According to PET-MAD-S 1.6 (machine-learned potential), Cu3AsSe2S2 [Cmm2] has a mean atomic volume of 19.7 Å³/atom.
At the SevenNet-0 (machine-learned potential) level, SrY2Si2 [P4mm] (+2% [001] uniaxial strain) (remark: doubtful: it relaxed to a cell whose proportions differ from the given one's by over 8%) shows a mean atomic volume of 36.4 Å³/atom.
At the PET-OMAD-S+D3(BJ) (machine-learned potential) level, Cu2S [Pn-3m] shows a mean atomic volume of 18.7 Å³/atom. Measurements on Cu2S (P43212) find a volume of 15.02 Å³/atom (diffraction).
At the PBE level, PbSi7C8 [P3m1] shows a mean atomic volume of 11.4 Å³/atom.
According to PET-MAD-S 1.6 (machine-learned potential), ordered Si0.875Ge0.125 [P-43m] (ε_biax = +1.2% in the (001) plane) has a mean atomic volume of 20.7 Å³/atom.
At the PBE level, Al3PAsSb [P3m1] shows a mean atomic volume of 25.0 Å³/atom.
At the EAM (force field) level, ZrMg [Pm-3m] shows a mean atomic volume of 21.6 Å³/atom.
According to PBE, ordered Ta0.5Nb0.5P [Pmm2] (Pmm2 ordered phase, 38% dissimilar pairs) has a mean atomic volume of 15.9 Å³/atom.